Task: estimate the DFT-r2SCAN result for monoclinic Nb2 Ni1 Sb1 (P2_1/m) (on the lattice of Nb2NiAs).
Answer: bulk modulus 282 GPa

Q: What does PET-OMat-S (machine-learned potential) give for cubic elemental selenium (Pm-3m) (at 1.5 GPa)?
A: The bulk modulus is 62 GPa.
As measured, Se (P3221) has a bulk modulus of 14.9 GPa (single crystal, high-pressure single-crystal X-ray diffraction).

Task: estimate the PET-OMat-S (machine-learned potential) result for tetragonal Fe1 Mn3 Si4 Y2 (P-4m2).
Answer: bulk modulus 127 GPa

Q: What does PET-OMat-S (machine-learned potential) give for tetragonal Ag1 Mg1 P1 (P4/nmm)?
A: The bulk modulus is 78 GPa.

Task: estimate the DFT-HSE06 result for rhombohedral Ag1 Cu2 Sc4 Zn1 (R-3m).
Answer: bulk modulus 85 GPa

Q: What does DFT-PBEsol give for tetragonal ordered Si0.5Sn0.5 (P-4m2)?
A: The bulk modulus is 61 GPa.

Task: estimate the SevenNet-l3i5 (machine-learned potential) result for hexagonal Ca4 Nb2 O9 (P6_3/m).
Answer: bulk modulus 97 GPa

Q: What does rVV10 give for trigonal H2 Pb1 S2 (P-3m1)?
A: The bulk modulus is 20 GPa.

Task: estimate the EAM (force field) result for hexagonal Al1 Cu2 Ta1 (P6_3/mmc).
Answer: bulk modulus 94 GPa

Q: What does PET-OMat-S (machine-learned potential) give for monoclinic Co3 Pd2 V1 (C2/m)?
A: The bulk modulus is 174 GPa.

Task: estimate the SevenNet-l3i5 (machine-learned potential) result for hexagonal C2 In1 Si1 Zr4 (P-6m2).
Answer: bulk modulus 134 GPa

Task: estimate the DFT-r2SCAN result for ScMnGa (P4/nmm) (remark: doubtful).
Answer: bulk modulus 80 GPa

Task: estimate the SevenNet-l3i5 (machine-learned potential) result for DyZnAl (P-62m).
Answer: bulk modulus 70 GPa

Task: estimate the HSE12 result for tetragonal Pb3 Pd1 Sr1 (I4mm).
Answer: bulk modulus 52 GPa

Task: estimate the PET-OMat-S (machine-learned potential) result for trigonal Fe5 In1 (P-3m1).
Answer: bulk modulus 125 GPa

Q: What does PET-OMAD-S (machine-learned potential) give for rhombohedral In1 Sc1 Se2 (R3m)?
A: The bulk modulus is 43 GPa.

Q: What does PET-OMat-S (machine-learned potential) give for tetragonal N4 Ti4 V1 (I4/m)?
A: The bulk modulus is 236 GPa.

Q: What does PET-OMat-S (machine-learned potential) give for orthorhombic Ru3 W1 (Imm2)?
A: The bulk modulus is 274 GPa.

Task: estimate the DFT-r2SCAN result for trigonal Mn1 O6 Pb1 W1 (P312) (on the lattice of BaMnWO6).
Answer: bulk modulus 78 GPa

Q: What does DFT-r2SCAN give for V8Ru3Pd (P4/mmm) (remark: doubtful)?
A: The bulk modulus is 223 GPa.

Task: estimate the DFT-r2SCAN result for Co7Al (Fm-3m).
Answer: bulk modulus 193 GPa

Q: What does DFT-PBEsol give for tetragonal Ir8 Pt1 (I4/mmm)?
A: The bulk modulus is 374 GPa.

Q: What does DFT-PBEsol give for cubic O6 Os1 Sr2 Ti1 (Fm-3m)?
A: The bulk modulus is 199 GPa.

Task: estimate the DFT-r2SCAN result for cubic Cl3 Cs1 Ga1 (Fm-3m).
Answer: bulk modulus 23 GPa

Task: estimate the PET-OMat-S (machine-learned potential) result for antiperovskite Sc3TlC.
Answer: bulk modulus 94 GPa

Q: What does MACE-MPA-0 (machine-learned potential) give for Cu4S3Se (P-4m2)?
A: The bulk modulus is 73 GPa.

Q: What does DFT-HSE06 give for cubic Ge1 Mn1 Rh1 Ti1 (F-43m)?
A: The bulk modulus is 227 GPa.

Q: What does PET-OMat-S (machine-learned potential) give for Sr2Mn4PbSi3 (Amm2)?
A: The bulk modulus is 45 GPa.

Q: What does PET-OMAD-S (machine-learned potential) give for trigonal ordered ZnSe0.5Te0.5 (P3m1)?
A: The bulk modulus is 55 GPa.

Q: What does EAM (force field) give for monoclinic Au3 Cu3 Pd2 (P2/m)?
A: The bulk modulus is 154 GPa.

Task: estimate the rVV10 result for triclinic C10H7P3 (P-1).
Answer: bulk modulus 12 GPa

Q: What does GAM give for cubic Cu2 Ga1 Ti1 (Fm-3m)?
A: The bulk modulus is 122 GPa.